{"compound": "Al6CuNiIr2", "space_group": "Amm2", "method": "mBEEF", "remark": "doubtful: it includes the strain energy of another functional's geometry", "formation energy [eV/atom]": -0.66}
{"compound": "HfSr2Se4", "space_group": "P21/m", "method": "HSE06", "mean electron effective mass [m_e]": 0.58}
{"compound": "hexagonal Ga2S3", "space_group": "P61", "method": "PBEsol", "volume [Å³/atom]": 21.6, "measured": "Ga2S3 (Cc): volume = 21.34 Å³/atom (294 K, diffraction)"}
{"compound": "Sr3Cr2O8", "space_group": "R-3m", "method": "PBEsol", "density of states within about 0.4 eV of the Fermi level [states/eV per atom]": 0.383, "spin polarisation near the Fermi level [%]": 97.80}
{"compound": "Ir8CuAg", "space_group": "P4/m", "method": "PBEsol", "density of states within about 0.2 eV of the Fermi level [states/eV per atom]": 0.893}
{"compound": "TaLaSrBaO6", "space_group": "Cm", "system": "under uniaxial strain of +1.5% in the [001] direction", "method": "HSE06", "lattice constant a [Å]": 10.37, "lattice constant b [Å]": 5.997, "lattice constant c [Å]": 6.168, "density [g/cm³]": 6.784, "mean distance to the nearest neighbour [Å]": 2.161, "shortest distance from La to its first shell of neighbours [Å]": 2.374}
{"compound": "Ga3Co6Fe", "space_group": "P21/m", "system": "under uniaxial strain of -3% in the [100] direction", "method": "MACE-MPA-0 (machine-learned potential)", "energy relative to the unstrained cell [meV/atom]": 7.697, "uniaxial stress, positive in tension [GPa]": -7.004}
{"compound": "CsIO3", "space_group": "R3m", "method": "HSE06@PBE", "calculated smallest direct gap [eV]": 4.185, "measured": "band gap = 4.2 eV (powder)"}
{"compound": "BiNS2F6", "space_group": "Cmmm", "method": "LDA", "remark": "doubtful: it relaxed to a cell whose proportions differ from the given one's by over 8%", "mean electron effective mass [m_e]": 1.21}
{"compound": "Nb10Sn7", "space_group": "P-31m", "method": "HSE06", "elastic constant C33 [GPa]": 128.5, "elastic constant C44 [GPa]": 68.42, "Poisson's ratio (Hill average)": 0.303, "longitudinal speed of sound in a polycrystal [km/s]": 4.827, "transverse speed of sound in a polycrystal [km/s]": 2.567, "elastic Debye temperature [K]": 317.5}
{"compound": "FeB-type MnB", "method": "r2SCAN-L", "net magnetic moment [μB/atom]": 0.98, "measured": "saturation moment per atom = 0.9153 μB (polycrystal, 96.2% dense, 5 K, SQUID magnetometry)"}
{"compound": "WMg2O5", "space_group": "Cmcm", "method": "r2SCAN", "formation energy [eV/atom]": -2.69}
{"compound": "RhNiCo2W2", "space_group": "C2", "method": "r2SCAN", "density of states within about 0.2 eV of the Fermi level [states/eV per atom]": 0.951}
{"compound": "Cu3As2O8", "space_group": "P-1", "method": "HSE06", "remark": "not the ground state", "lattice constant a [Å]": 5.075, "lattice constant b [Å]": 5.618, "lattice constant c [Å]": 6.374, "density [g/cm³]": 4.877, "mean distance to the nearest neighbour [Å]": 1.737, "measured": "Cu3As2O8 (lammerite, P21/c): density = 5.18 g/cm³"}
{"compound": "NbAs", "space_group": "Cmcm", "method": "SevenNet-0 (machine-learned potential)", "formation energy [eV/atom]": -0.59}
{"compound": "Ga2Te5", "space_group": "Cmc21", "method": "LDA", "remark": "doubtful: it includes the strain energy of another functional's geometry", "formation energy [eV/atom]": -0.18}